First-principles data

When tetragonal CsSc₂P₂ (I4/mmm) is calculated with MACE-MPA-0 (machine-learned potential) (remark: doubtful: it relaxed to a cell whose proportions differ from the given one's by over 8%), the lowest optical phonon at the zone centre (negative if imaginary) is -32.44 cm⁻¹.
When CdZnSe2 (P3m1) (+0.5% uniaxial strain along [0001]) is calculated with PBEsol, the computed band gap is 0.6 eV. In the lab, unstrained CdZnSe2 (alloy, F-43m) shows a band gap of 2.1 eV (experimental value quoted from Adachi's 2009 compilation).